Ca₃GeO in Imma, orthorhombic, +0.75% uniaxial strain along [010]
functional: hybrid DFT (HSE06)
average volume per atom: 21 A^3/atom
experimental value: unstrained Ca3GeO (Pm-3m): volume 21.14 Å³/atom (diffraction)

Pb₄CdSe₂Te₃ in I4mm, tetragonal
functional: DFT (PBEsol)
average volume per atom: 30 A^3/atom

Zn3Mg2S4Se in I-4m2
functional: DFT (PBEsol)
average volume per atom: 21 A^3/atom

strontium lead selenide (SrPbSe₂) in P4/mmm, tetragonal
functional: PET-OMat-S (machine-learned potential)
average volume per atom: 31 A^3/atom